| formula | symmetry | case | measured | method | remark | result |
|---|---|---|---|---|---|---|
| monoclinic MgLi2GeS2Se2 | C2 | - | - | MS-PBEl | - | formation energy from the elements -1.01 eV atom⁻¹ |
| triclinic SbI3Br2Cl6 | P-1 | - | - | r2SCAN+D3(BJ) | without LO-TO splitting | highest phonon wavenumber at q = 0 (without LO–TO splitting) 356 cm-1 |
| trigonal Au9Pd2Li | P-3m1 | - | - | HSE06 | - | electronic DOS in a window of about ±0.4 eV centered on the Fermi energy 0.258 states/eV per atom |
| cubic Sn2Rh | Fm-3m | (001) in-plane biaxial strain of +2% | - | r²SCAN | - | minimum optical phonon frequency ω_min at the Γ point (imaginary modes negative) 127.1 cm-1 |
| RuCu2Al | F-43m | - | - | HSE06 | - | V/N 12.6 Å^3/atom |
| tetragonal ordered PtTa0.75Nb0.25 | I4/mmm | - | - | HSE06 | - | V/N 16.0 Å^3/atom |
| L12 MnNi3 | Pm-3m | -0.8% biaxial strain in the (001) plane | - | HSE06 | - | minimum optical phonon frequency ω_min at the Γ point (imaginary modes negative) 205.2 cm-1 |
| rhombohedral TlAgSe2 | R-3m | (11-20) in-plane biaxial strain of +2.4% | unstrained TlAgSe2 (P-31m): volume 28.01 Å³/atom (diffraction) | WC | - | V/N 23.1 Å^3/atom |
| LaScO3 | P21/m | - | - | LDA | - | minimum optical phonon frequency ω_min at the Γ point (imaginary modes negative) 106.7 cm-1 |
| rhombohedral PtNiF6 | R-3 | - | - | HSE06 | doubtful: the cell and its end members may not have kept one structure | enthalpy of mixing ΔH_mix from the R-3c end members PtF3 and NiF3 -377.0 meV per atom |
| quaternary Heusler GaCoFeCr | F-43m | - | - | PET-OMat-S (machine-learned potential) | - | bulk modulus K 148 GPa |
| orthorhombic ordered In0.25Ga0.75As | Pmm2 | - | - | PBEsol | without LO-TO splitting | highest phonon wavenumber at q = 0 (without LO–TO splitting) 260 cm-1 |
| CuAg4In3 | P-6m2 | - | - | PBEsol | - | formation energy from the elements 0.11 eV atom⁻¹ |
| tetragonal CuSc2Mg2 | I4/mmm | -1% axial strain in the [100] direction | - | OFR2 | - | electronic DOS in a window of about ±0.2 eV centered on the Fermi energy 0.726 states/eV per atom |
| monoclinic Be2MgSeS2 | Cc | -2.4% axial strain in the [001] direction | - | PBEsol | - | minimum optical phonon frequency ω_min at the Γ point (imaginary modes negative) 84.90 cm-1 |
| trigonal Nb2C | P-3m1 | -3.6% axial strain in the [0001] direction | - | PBEsol | - | electronic DOS in a window of about ±0.2 eV centered on the Fermi energy 0.572 states/eV per atom; mean magnitude of the group velocity on the Fermi surface 3.282 10⁵ m/s; E_strained − E_unstrained 21.95 meV per atom; axial stress under uniaxial loading (tensile positive) -13.71 GPa |
| AlB2-type BaGa2 | P6/mmm | - | - | GAM | - | electronic DOS in a window of about ±0.2 eV centered on the Fermi energy 0.830 states/eV per atom; mean magnitude of the group velocity on the Fermi surface 3.270 10⁵ m/s |
| hexagonal Ir5Sr | P6/mmm | - | - | HSE06 | without LO-TO splitting | highest phonon wavenumber at q = 0 (without LO–TO splitting) 178 cm-1 |
| monoclinic SnCd2Rb2Te4 | C2/m | - | - | HSE06 | - | computed band-gap energy 1.51 eV |
| Ca2PdIn | P4/mmm | - | - | HSEsol | - | computed band-gap energy 0.00 eV |
| Ba2AuP | Fm-3m | -0.75% biaxial strain in the (111) plane | - | PBEsol+D3 | - | E_strained − E_unstrained 0.846 meV per atom; mean in-plane stress (negative in compression) -0.624 GPa |
| BaGa2SiN4 | I-42m | - | - | M05-2X | - | computed minimum vertical band gap 4.727 eV |
| tetragonal ZnAl2Ba3 | P4/mmm | - | - | HSE06 | - | elastic modulus C33 30.31 GPa; elastic modulus C44 20.86 GPa; Voigt-Reuss-Hill Poisson ratio ν_VRH 0.259 |
| monoclinic PbSnAg2Br6 | Cm | (001) in-plane biaxial strain of +2% | - | r²SCAN | - | computed band-gap energy 2.93 eV |